Calculated properties

1. CuMnGaS3 [Cm]: DFT-r2SCAN cell volume per atom 19.5 A^3/atom
2. monoclinic Cu$_{2}$Te$_{3}$ [C2/m]: r2SCAN+rVV10 cell volume per atom 22.9 A^3/atom
3. tetragonal ordered Mg$_{0.75}$Hg$_{0.25}$Te [I-42m]: r2SCAN+rVV10 cell volume per atom 33.7 A^3/atom
4. triclinic BaMnO$_{7}$P$_{2}$ [P-1]: r2SCAN+U cell volume per atom 13.3 A^3/atom
5. chalcopyrite cadmium tin phosphide [I-42d]: r2SCANh cell volume per atom 25.4 A^3/atom
6. Sr2Ni3Si2 [Pmma]: DFT-r2SCAN cell volume per atom 19.0 A^3/atom
7. BaNi2F6 [Pnma]: r2SCAN+U cell volume per atom 13.9 A^3/atom
8. SmInS3 [Pmc21]: r2SCAN+rVV10 cell volume per atom 23.0 A^3/atom
9. orthorhombic MgMo$_{2}$O$_{5}$ [Cmcm]: r2SCAN+U cell volume per atom 12.6 A^3/atom
10. Sr7GeN6 [Pbcn]: DFT-r2SCAN cell volume per atom 18.7 A^3/atom [expt.: volume 18.76 Å³/atom (293 K, diffraction)]
11. Hg4Te3S [I-42m]: DFT-r2SCAN cell volume per atom 32.9 A^3/atom
12. rhombohedral Ca$_{2}$O$_{6}$SbTm [R-3]: DFT-HSE06 cell volume per atom 13.1 A^3/atom